formula, symmetry, system, expt., theory, magnetic moment [μB per atom]
FeB, Cmcm, +4.5% shear deformation between [100] and [001], "unstrained FeB (Pnma): saturation moment per atom = 0.549 μB (powder, magnetometry)", r2SCAN+rVV10, 0.95
Gd2BiO2, I4/mmm, "+1% uniaxial strain along [001], other dimensions held", -, BEEF-vdW, 2.79